| Compound | Symmetry | System | Method | Theoretical VBM–CBM gap [eV] | observed |
|---|---|---|---|---|---|
| CoNi4Si10 | R-3m | +2.4% biaxial strain in the (0001) plane | BLYP | 0.00 | - |
| ordered Sn0.75Ge0.25O | Cm | at 2 GPa | rVV10 | 1.25 | - |
| ordered Ga0.75Al0.25As | R3m | - | HSE06 | 1.59 | Ga0.75Al0.25As (alloy, F-43m): band gap 1.81 eV (film, 300 K, direct, reflectivity) |
| ordered Ga0.75Al0.25P | Amm2 | - | PBE0@PBE | 2.95 | - |
| ordered Sn0.3Si0.7 | I-4m2 | -0.75% uniaxial strain along [001] | optB88-vdW | 0.00 | - |
| ordered MoSe1.5Te0.5 | P3m1 | +1.5% uniaxial strain along [0001], other dimensions held | LAK | 0.84 | MoSe1.5Te0.5 (alloy, P63/mmc): optical gap 1.42 eV (1 layer, photoluminescence peak) |
| cubic perovskite barium zirconium oxide | - | at 5 GPa | GW (G0W0@PBE) | 4.72 | BaZrO3 (perovskite, Pm-3m) at ambient pressure: band gap 5.0 eV (powder, optical spectroscopy) |
| CaCl2 | P42/mnm | - | GW (G0W0@PBE) | 8.20 | CaCl2 (Pnnm): band gap 10.5 eV (single crystal, XPS and quantum yield) |
| Sn3Si4Ge7 | R3m | +1% biaxial strain in the (0001) plane | HSE06 | 0.00 | - |
| ZrHf5N6 | C2/m | - | PBEsol | 0.00 | - |
| La2ScAlO6 | I4/m | +3% biaxial strain in the (001) plane, other dimensions held | r2SCAN | 4.11 | - |
| lead zirconate titanate 50/50 (Pb2ZrTiO6) | P4/mmm | - | GW (G0W0@PBE) | 2.55 | - |
| ordered In0.5Al0.5P | R3m | on the lattice of GaAlP2 | GLLB-SC | 2.11 | In0.5Al0.5P (alloy, F-43m): smallest direct gap 2.61 eV (film, 6e+17 carriers per cm³, p-type cladding layer in laser structure, photoreflectance) |
| ordered Hf0.5Ti0.5O2 | P-4m2 | at 10 GPa | PBE0 | 4.65 | Hf0.5Ti0.5O2 (orthorhombic, Pbcn): optical gap 3.42 eV (film, annealed, indirect allowed transition, XPS Hf:Ti 0.38:0.62, optical absorption) |
| Pd3Bi2AlI2 | I-4m2 | - | r2SCAN+rVV10 | 0.00 | - |
| ordered Sc0.5In0.5N | C2/m | +1.6% biaxial strain in the (001) plane | PBEsol | 0.95 | - |
| Si6GeC5 | P31m | - | LAK | 2.25 | - |
| ZrO2 | Pca21 | - | GW (G0W0@PBE) | 5.37 | ZrO2 (phase not stated): band gap 5.8 eV |
| ordered Hf0.25Zr0.75O2 | P-4m2 | - | r2SCAN+rVV10 | 4.68 | - |
| Pb2HfO4 | I4/mmm | at 4 GPa | HSE06@PBE | 2.78 | - |
| Mo2S2SeTe | P3m1 | -1% biaxial strain in the (0001) plane | HSE06 | 0.88 | - |
| zinc-blende GaP | F-43m | - | GW (G0W0@PBE) | 2.25 | band gap 2.3 eV (zinc-blende, indirect) |
| cadmium metastannate (CdSnO3) | C2/m | - | PBE0@PBE | 2.53 | CdSnO3 (Pnma): band gap 3.0 eV (powder) |
| CdB2HfO6 | R-3 | +1.6% biaxial strain in the (0001) plane | HSE06@PBE | 5.58 | - |